Computed values

Mg2GeS4 (Fd-3m) / r²SCAN+rVV10 / interband spacing to the next-higher band at the electron band edge: 0.32 eV / smallest energy separation to the next band among states near the valence band maximum: 0.00 eV / minimum eigenvalue of the hole effective-mass tensor: 0.98 m_0 / largest principal effective mass of holes: 0.98 m_0 / depth of the highest opposite-spin valence state below the valence band maximum: 0.00 eV / VB1–VB2 splitting at the VBM: 0.00 eV
TaZn$_{3}$ (Pm-3m, cubic), spin-orbit: if heavy / the Boltzmann equation for a metal (on r²SCAN's electron-phonon coupling, with PBEsol's spin-orbit correction) / intrinsic (phonon-limited) resistivity ρ at 300 K: 11.95 uOhm cm / electrical resistivity due to phonon scattering at 300 K in the direction of highest conductivity (r²SCAN plus any spin-orbit coupling correction): 11.95 uOhm cm / ratio of worst-direction to best-direction resistivity in r2SCAN, after any SOC correction: 1.00 / r2SCAN electron mean free path at 300 K, including any spin-orbit correction: 14.0 nm / r2SCAN Drude scattering time τ of electrons at 300 K, including any SOC correction: 18.2 fs / r2SCAN square-wire resistivity ρ (w = 8 nm, T = 300 K, any SOC correction included): 33.5 uOhm cm
Na$_{2}$AgPS$_{4}$ (I-42m, tetragonal) / r2SCAN / G: 10 GPa / modulus of elasticity: 27 GPa
BaHf2N3 (P-3m1) / r²SCAN, for the best-conducting or the mean polarisation / photon energy for an interband contribution of 1 to the imaginary permittivity (light polarized along the best-conducting direction or polarization-averaged): 0.35 eV
TaRe$_{2}$Mn (Fm-3m, cubic) / r2SCAN / total magnetic moment per atom: 0.6 μB per atom
Ba4Al6WO16 (I-4m2), (110) surface / r2SCAN (remark: may be polar) / E$_{surf}$: 1.2 J m⁻²
B1 calcium monotelluride / r²SCAN+rVV10 / V/N: 32 Å3/atom [lab value: volume = 31.93 Å³/atom (diffraction)]
Be$_{6}$GeO$_{8}$ (F-43m, cubic), temperature: 300 / Boltzmann equation in PET-MAD, on a structure that the potential relaxed and DFT didn't / average phonon thermal conductivity at 300 K from Boltzmann transport with an ML potential: 21.14 W/mK / lattice thermal conductivity (LTC) along the highest-LTC direction, MLFF-based BTE, 300 K: 21.14 W/mK / phonon thermal conductivity κ$_{ph}$ in the direction where it is lowest, from the Boltzmann equation with an ML potential at 300 K: 21.14 W/mK / max-to-min anisotropy ratio of the phonon thermal conductivity at 300 K from BTE calculations with a machine-learned force field: 1.00 / κ$_{L}$,avg (300 K, isotopically pure, BTE, MLIP): 21.79 W/mK / average phonon linewidth-to-frequency ratio at 300 K from the Boltzmann transport equation with a machine-learned interatomic potential: 1.02 %
Cs2Zn2(SO4)3 (P213) / HSE06 / low-frequency dielectric constant: 9
Be$_{6}$SiO$_{8}$ (Pmn2$_{1}$, orthorhombic) / r2SCAN / G: 130 GPa / modulus of elasticity: 315 GPa
ordered K$_{1.5}$Na$_{0.5}$NiO$_{2}$ (C2/m, monoclinic), temperature: 300 / Boltzmann equation in PET-OMat, on a structure that the potential relaxed and DFT didn't / average phonon linewidth-to-frequency ratio at 300 K from the Boltzmann transport equation with a machine-learned interatomic potential: 27.38 %
Ti$_{6}$CuAg$_{2}$ (I4/mmm, tetragonal) / r²SCAN, from the Fermi surface / average unscreened plasma frequency: 2.92 eV